Computed values

According to HSE06, Ba₃ScO [Pm3̄m] has a volume of 35.6 Å³/atom. At the PBEsol level, RuNiGeSi [P2₁] shows a volume of 12.6 Å³/atom. At the PBEsol level, BiY₂FeO₆ [R3] (remark: not the ground state) shows a volume of 13.7 Å³/atom. According to r2SCAN, PtMnPb₂O₆ [R3̄] has a volume of 12.1 Å³/atom. According to EAM (force field), AuPd₃ [Cmmm] has a volume of 15.3 Å³/atom. According to HSEsol, Co₂NiGa [P4/mmm] has a volume of 11.6 Å³/atom. According to r2SCAN, MgCd₂Zn₄Te₇ [R3m] (-0.75% biaxial strain parallel to (0001)) has a volume of 30.8 Å³/atom. According to PBEsol, α′-Ag₃In (uniaxially strained by -1.2% along [110]) has a volume of 17.6 Å³/atom. In experiments on unstrained Ag3In (Pm-3m), the volume is 17.79 Å³/atom (diffraction). According to PBEsol, Pb₅SnSe₆ [P3̄m1] has a volume of 27.9 Å³/atom. At the PBEsol level, Ba₂Ca₂Hg₂AsPBi₂ [Cm] shows a volume of 30.0 Å³/atom. At the HSE06+D3(BJ) level, C₂H₆N₄Se₂ [P2₁/c] (+0.5% biaxial strain parallel to (001)) shows a volume of 11.2 Å³/atom. According to MACE-MPA-0 (machine-learned potential), YLiO₂ [P6₃/mmc] has a volume of 15.5 Å³/atom. In experiments on YLiO2 (P21/c), the volume is 12.87 Å³/atom (diffraction).